DFT results

zincblende HfC / DFT-PBE / Poisson's ratio νH in the Hill approximation 0.420; vs measured: HfC (Fm-3m): Poisson's ratio 0.166 (ceramic)
Si5C3 (P-43m) / Tersoff (force field) / min. optical phonon freq. at Γ (imag. as negative) 410.0 cm-1
C49 ZrSi2 / DFT-r2SCAN / average DOS within approximately ±0.2 eV of the Fermi level 0.197 states/eV per atom
NbHfO4 (P-4m2), 10 GPa / DFT-PBEsol / average DOS within approximately ±0.2 eV of the Fermi level 0.650 states/eV per atom
Ni8PdFe2Mn (Pmmm) / DFT (LDA) / mean atomic volume 10.7 Å^3/atom
NaK2SbCl6 (Fm-3m) / DFT-r2SCAN / mean atomic volume 29.8 Å^3/atom
BaAg2As2 (I4/mmm), at 20 GPa / PW91 / average DOS within approximately ±0.2 eV of the Fermi level 0.389 states/eV per atom
Al2NiF9 (Cmcm) / PBE+U / ΔEf -3.21 eV/atom
V2Hf3N5 (R-3m), under biaxial strain of +3% in the (0001) plane / SevenNet-0 (machine-learned potential) / energy relative to the unstrained structure 17.55 meV per atom / average in-plane normal stress (+ tensile, − compressive) 9.291 GPa
AlInPAs (Pmm2), under biaxial strain of +3% in the (001) plane / DFT-r2SCAN / calculated direct band gap 1.303 eV
B2AsSb (P3m1), under biaxial strain of -1.6% in the (0001) plane / PET-OMAD-S (machine-learned potential) / min. optical phonon freq. at Γ (imag. as negative) 94.29 cm-1
BCT-ZnO / DFT-PBEsol / mean atomic volume 12.4 Å^3/atom; vs measured: ZnO (P63mc): volume 11.90 Å³/atom (298 K, diffraction)
Ge3N4 (P31c), under biaxial strain of -1% in the (0001) plane / DFT-PBEsol (remark: doubtful) / hole conductivity effective mass (directional harmonic mean) 1.394 mₑ
SnCoCuAu (P3m1) / DFT (LDA) / mean atomic volume 16.1 Å^3/atom
Cr2RuO6 (P42/mnm) / PBE+U / cell length a 4.582 angstrom / lattice parameter c 9.028 angstrom
MoTiSe4, two-dimensional structure, same cell size and shape as WMoSe4 / DFT (LDA) / average DOS within approximately ±0.2 eV of the Fermi level 0.585 states/eV per atom